DFT results

HSE run on M-YTaO4 (space group C2/c), Au substituting for Ta, 1 in 4 (remark: doubtful) finished: theoretical maximum bandgap in the neighbourhood of the Fermi energy = 2.964 eV; vs expt.: undoped YTaO4 (C2/c): optical gap 5.0 eV (single crystal, absorption edge from Tauc plots of polarized transmittance)
HSE run on tetragonal K₂Ca₂PAs (space group P4mm) finished: theoretical maximum bandgap in the neighbourhood of the Fermi energy = 2.232 eV, theoretical energy separation between the highest filled and lowest empty states = 2.232 eV
HSE run on monoclinic WAlO₄ (space group C2/m), Fe_Al defect, 1 in 8 (remark: doubtful: the cells may differ in a second way, such as a distortion that only some of them made, so their differences needn't come from the stated change) finished: theoretical maximum bandgap in the neighbourhood of the Fermi energy = 0.979 eV, theoretical energy separation between the highest filled and lowest empty states = 0.979 eV
GGA-PBEsol run on triclinic Cs₂AgNbS₄ (space group P-1), Cd_Ag defect, 1 in 4 (remark: doubtful: it relaxed to a cell whose proportions differ from the given one's by over 8%) finished: theoretical maximum bandgap in the neighbourhood of the Fermi energy = 1.985 eV, theoretical energy separation between the highest filled and lowest empty states = 0.119 eV
DD-RSH-CAM run on wurtz-stannite Ag₂CdGeS₄, Se_S defect (site 2 of 3), 1 in 16 finished: theoretical maximum bandgap in the neighbourhood of the Fermi energy = 2.069 eV, theoretical energy separation between the highest filled and lowest empty states = 2.069 eV; vs expt.: undoped Ag2CdGeS4 (Pna21): band gap 2.32 eV (UV/vis/NIR diffuse reflectance)
SCAN+rVV10 run on NiAs-type BaO (space group P6₃/mmc), Rb_Ba defect, 1 in 18 finished: theoretical maximum bandgap in the neighbourhood of the Fermi energy = 2.978 eV, theoretical energy separation between the highest filled and lowest empty states = 0.000 eV; vs expt.: undoped BaO (rocksalt, Fm-3m): band gap 4.0 eV
DD-RSH-CAM run on orthorhombic ScSCl (space group Pmmn), Ga_Sc defect, 1 in 8 finished: theoretical maximum bandgap in the neighbourhood of the Fermi energy = 3.321 eV, theoretical energy separation between the highest filled and lowest empty states = 3.321 eV
HSE run on wurtz-stannite Cu₂HgSiS₄, In_Hg defect, 1 in 4 finished: theoretical maximum bandgap in the neighbourhood of the Fermi energy = 1.186 eV, theoretical energy separation between the highest filled and lowest empty states = 0.000 eV
WC run on 3C-GaP, Bi_P defect, 1 in 16 finished: theoretical maximum bandgap in the neighbourhood of the Fermi energy = 1.079 eV, theoretical energy separation between the highest filled and lowest empty states = 1.079 eV; vs expt.: GaP (F-43m): band gap 2.24 eV (p-type)
mBEEF run on MgAg2SiTe4 (space group I-42m), Au substituting for Ag, 1 in 8 finished: theoretical maximum bandgap in the neighbourhood of the Fermi energy = 0.915 eV, theoretical energy separation between the highest filled and lowest empty states = 0.915 eV
r²SCAN run on monoclinic Pb₅SnS₅Se (space group Pm), neutral V_S defect (site 3 of 5), 24-atom cell finished: theoretical maximum bandgap in the neighbourhood of the Fermi energy = 0.359 eV, theoretical energy separation between the highest filled and lowest empty states = 0.148 eV
r²SCAN run on CaIrO3-type MgSiO₃, Cd_Mg defect, 1 in 6 finished: theoretical maximum bandgap in the neighbourhood of the Fermi energy = 5.149 eV, theoretical energy separation between the highest filled and lowest empty states = 5.149 eV; vs expt.: undoped MgSiO3 (enstatite, Pbca): band gap 8.8 eV (300 K, normal-incidence specular reflectance)